Calculated properties

According to revPBE, AlB2-type HfB2 (space group P6/mmm) has a cell length a of 3.158 Å and a cell parameter along the c axis of 3.502 Å. Experiment gives it a = 3.137, c = 3.468 Å (AlB2 type, polycrystal, X-ray diffraction). According to revPBE, MnP-type CoP has a cell length a of 5.090 Å, a unit cell dimension b of 3.282 Å and a cell parameter along the c axis of 5.570 Å. In experiments on CoP (Pnma), a = 5.076, b = 3.281, c = 5.599 Å (diffraction, on the paper's own axes).